Simulation summary

## Au1 Hf2 in #139
WC results
density of states within about 0.2 eV of the Fermi level: 0.363 states/eV per atom
mean Fermi velocity: 4.903 10⁵ m/s

## Hf1 Nb1 O6 Sr2 in #123
PBE results
density: 6.532 g/cm³
mean distance to the nearest neighbour: 2.213 Å
lattice constant a: 4.096 Å
lattice constant c: 8.221 Å
mean distance from the Nb site to its 4 nearest neighbours: 2.040 Å

## Cd2 F6 Hg1 in #12
GLLB-SC results
mean electron effective mass: 0.49 electron masses

## rock-salt CaS in Fm-3m, +2.4% biaxial strain in the (111) plane
AM05 results
lowest optical phonon at the zone centre (negative if imaginary): 204.2 cm⁻¹
mean electronic relative permittivity: 5.078
long-wavelength refractive index (mean over directions): 2.253
birefringence (extraordinary less ordinary index): -0.013

## La1 O6 Sn2 Ta1 in #12
PBE results
remark: doubtful
hole mass (harmonic mean over directions): 1.004 m_e

## Pd1 Sc1 Sn1 in #216
MACE-MPA-0 (machine-learned potential) results
remark: without LO-TO splitting
highest zone-center phonon frequency: 175 cm⁻¹

## YCl in P-3m1
rVV10 results
density of states within about 0.2 eV of the Fermi level: 1.363 states/eV per atom
mean Fermi velocity: 2.028 10⁵ m/s

## Ti3Mo3Co7 in R3m, +0.75% biaxial strain in the (11-20) plane
PBEsol results
lattice constant c: 25.22 Å
density: 8.698 g/cm³
mean distance to the nearest neighbour: 2.443 Å
shortest distance from Co to its first shell of neighbours: 2.336 Å
longest distance from Co to its first shell of neighbours: 2.855 Å
strain normal to the (11-20) plane: -0.533 %

## Ag3 In3 Ni4 in #10
LAK results
density of states within about 0.2 eV of the Fermi level: 0.563 states/eV per atom

## Mo2 N5 Zr3 in #166, -0.5% (0001) biaxial strain
PBEsol results
lattice constant a: 3.152 Å
lattice constant c: 38.07 Å
density: 8.147 g/cm³
mean distance to the nearest neighbour: 2.209 Å
shortest distance from Mo to its first shell of neighbours: 2.189 Å
longest distance from Mo to its first shell of neighbours: 2.190 Å

## Ca1 I4 Li2 in #111
PBE results
formation energy: -1.46 eV per atom

## K2NiF4-type calcium orthogermanate, at 15 GPa
PET-MAD-S 1.6 (machine-learned potential) results
volume: 10.8 Å³ per atom
lab value: Ca2GeO4 (Pnma) at ambient pressure: volume = 14.46 Å³/atom (295 K, diffraction)

## B1 Bi2 Ga1 in #156, biaxially strained by +1.6% in the (0001) plane, cell otherwise fixed
PBEsol+D3(BJ) results
density of states within about 0.2 eV of the Fermi level: 0.228 states/eV per atom

## B1 Cu1 Ni1 in #43
PBE results
volume: 10.0 Å³ per atom

## Hf1 O6 Pb2 Ti1 in #99, at 20 GPa
revTPSS results
computed smallest direct gap: 1.797 eV

## Ge1 Pd1 Pt1 Si1 in #6
PBEsol results
mean distance from the Pd site to its 10 nearest neighbours: 2.692 Å

## As1 P1 Se2 Te1, two-dimensional structure
PBE results
remark: doubtful: the k-points may have missed a band edge, or a crossing of bands
ionization potential: 4.67 eV

## hexagonal close-packed rhodium metal, uniaxial strain ε = +1% along [0001]
PBE results
density of states within about 0.2 eV of the Fermi level: 1.758 states/eV per atom
energy relative to the unstrained cell: 1.367 meV/atom
uniaxial stress, positive in tension: 2.869 GPa

## mercurous iodide in #186
rSCAN results
remark: doubtful: it includes the strain energy of another functional's geometry
energy relative to the I4/mmm structure: 305.3 meV/atom

## NiPdIn2 in C2/m
PBEsol results
formation energy: -0.34 eV per atom

## Al1 B1 Ga1 N3 in #156
mBJ results
mean electron effective mass: 0.33 electron masses

## Co3 Ni1 Si8 in #12
PBE results
volume: 12.9 Å³ per atom

## La1 N2 Sc1 in #123, in the LaLuN2 lattice
MACE-MPA-0 (machine-learned potential) results
remark: without LO-TO splitting
highest zone-center phonon frequency: 393 cm⁻¹

## tin dioxide in #227
PBE results
formation energy: -1.21 eV per atom
lab value: SnO2 (tetragonal, P42/mnm): formation enthalpy = -580.7 kJ/mol (298 K)

## rock-salt HfN in Fm-3m
vdW-DF-cx results
density of states within about 0.2 eV of the Fermi level: 0.297 states/eV per atom
mean Fermi velocity: 11.18 10⁵ m/s

## Cl2 Cs1 I1 Ti1 in #123, uniaxial [100] strain of -2.25%, laterally clamped
LDA (VWN) results
density of states within about 0.2 eV of the Fermi level: 0.807 states/eV per atom
spin polarisation near the Fermi level: 97.67 %
largest spin moment on one atom: 1.514 μB

## Al2 Ga3 In1 P6 in #6, uniaxial [010] strain of +1.5%, laterally clamped
r2SCAN results
hole mass (harmonic mean over directions): 0.272 m_e

## zirconium titanate in #65, +0.8% (100) biaxial strain
PBEsol results
lattice constant a: 6.616 Å
lattice constant b: 6.760 Å
lattice constant c: 3.132 Å
density: 4.814 g/cm³
mean distance to the nearest neighbour: 1.990 Å
shortest distance from Ti to its first shell of neighbours: 1.951 Å
lab value: unstrained ZrTiO4 (orthorhombic, Pbcn): density = 5.15 g/cm³ (theoretical density from unit cell)

## GeSb2Te4 in I-4m2
RPBE results
formation energy: 0.00 eV per atom
lab value: GeSb2Te4 (phase not stated): formation enthalpy = -92 kJ/mol

## Ge1 O8 Si2 Zr1 in #44
PBEsol results
formation energy: -2.54 eV per atom

## PdSeS in Pca21, +1.12% shear strain between [010] and [001]
PBEsol results
mean distance to the nearest neighbour: 2.278 Å
shortest distance from Pd to its first shell of neighbours: 2.326 Å
longest distance from Pd to its first shell of neighbours: 2.448 Å

## IGZO in #160, biaxially strained by +1.5% in the (0001) plane, cell otherwise fixed
r2SCAN results
energy relative to the unstrained cell: 6.703 meV/atom
mean in-plane stress, positive in tension: 5.823 GPa